Simulation summary

With optB86b-vdW, we obtain for NdVO4 (space group I41/amd) an a of 7.360 Å and a unit-cell parameter c of 6.439 Å. Experiment gives it a = 7.31, c = 6.42 Å (ZrSiO4 type).
Calculations on post-perovskite CaPtO3 with r2SCAN+D4 yield a formation energy per atom of -1.82 eV/atom.
With rVV10, we obtain for barium manganese arsenide (BaMn2As2) (space group #139) an a of 4.095 Å and a unit-cell parameter c of 13.431 Å. Experimentally, BaMn2As2 (I4/mmm) has a = 4.154, c = 13.415 Å (tetragonal ThCr2Si2-type, 10 K, neutron powder diffraction).
With r2SCANh, we obtain for TbN (space group Fm-3m) a C33 of 354 GPa, a C44 of 129 GPa and a C66 of 129 GPa.
Calculations on manganese selenophosphate (MnPSe3) (space group #148) with SCAN (remark: in its own antiferromagnetic order) yield a magnetic moment per atom of 0.00 Bohr magnetons per atom.
Calculations on C15 YIr2 (space group Fd-3m) with revPBE+D3 yield a volume of 17.5 Å^3/atom. Measurements on it find a volume of 17.58 Å³/atom (diffraction).
Calculations on wolframite-type magnesium molybdate with RPBE yield a formation energy per atom of -2.12 eV/atom. Experimentally, MgMoO4 (monoclinic, C2/m) has a formation enthalpy of -1400.4 kJ/mol, or -2.419 eV/atom (298 K).
With LAK, we obtain for bismuth manganese trioxide (BiMnO3) (space group #15) an a of 9.688 Å, a unit-cell parameter b of 5.701 Å, a unit-cell parameter c of 9.990 Å and a lattice parameter β of 110.70 degrees. In the lab, BiMnO3 (C2/c) shows a = 9.552, b = 5.627, c = 9.878 Å (single crystal, 300 K, single-crystal X-ray diffraction, on the paper's own axes).
With DFT-r2SCAN, we obtain for perovskite KCoF3 (space group Pm-3m) a formation energy per atom of -2.63 eV/atom.
Calculations on C15 LaRh2 (space group #227) with DFT-HSE06 yield a volume of 18.4 Å^3/atom. Experimentally, it has a volume of 18.49 Å³/atom (diffraction).
Calculations on Bi3(TeO6)(BO3) (space group #173) (on the r2SCAN structure) with G0W0 from r2SCAN yield a theoretical minimum direct energy gap of 4.65 eV.
With r2SCAN0, we obtain for CsNbB2O6 (space group #31) a theoretical band gap of 6.09 eV.
With revPBE+D3, we obtain for C15 NbCr2 (space group Fd-3m) a volume of 13.4 Å^3/atom. In experiments on it, the volume is 14.13 Å³/atom (diffraction).
With PBE0, we obtain for CZGeSe (Cu2ZnGeSe4) (space group #82) (on the r2SCAN structure) a theoretical minimum direct energy gap of 1.66 eV. In the lab, it shows a band gap of 1.38 eV (powder, diffuse reflectance).
With rev-vdW-DF2, we obtain for cubic caesium tin chloride (space group #221) a theoretical band gap of 0.82 eV. Experiment gives CsSnCl3 (Pm-3m) a band gap of 2.83 eV (cubic perovskite, powder, 300 K, UV-visible diffuse reflectance).
Calculations on CaTi2O4-type magnesium chromite with r2SCAN+D4 (remark: in its own antiferromagnetic order) yield a magnetic moment per atom of 0.00 Bohr magnetons per atom.
Calculations on Swarts reagent (SbF3) (space group #40) with DFT-r2SCAN yield a volume of 16.4 Å^3/atom. In experiments on it, the volume is 16.76 Å³/atom (diffraction).
Calculations on Sm2Mn3Sb4S12 (space group #12) with r2SCAN+D3 (remark: D3 may have made this false) yield a volume of 21.5 Å^3/atom. Experiment gives it a volume of 22.05 Å³/atom (293 K, diffraction).
With DFT-r2SCAN, we obtain for spinel zinc iron oxide (remark: with HSE06's ε∞) a highest phonon frequency as q → 0 including the nonanalytic term of 656 cm^-1.
With MS2, we obtain for CaSnSiO5 (space group #15) a volume of 12.3 Å^3/atom. Experimentally, it has a volume of 12.17 Å³/atom (diffraction).
Calculations on AuTeI (space group #14) with vdW-DF3-opt2 yield a formation energy per atom of -0.09 eV/atom.
Calculations on anatase titanium(IV) oxide with DFT-PBEsol yield a highest phonon frequency as q → 0 including the nonanalytic term of 841 cm^-1.
Calculations on K3Ta2AsS11 (space group Cc) with DFT-HSE06 yield a theoretical band gap of 2.83 eV. When it is measured, the optical gap is 2.21 eV (powder, electronic absorption spectroscopy).
With DFT (LDA), we obtain for goslarite (ZnSO4·7H2O) a volume of 8.1 Å^3/atom.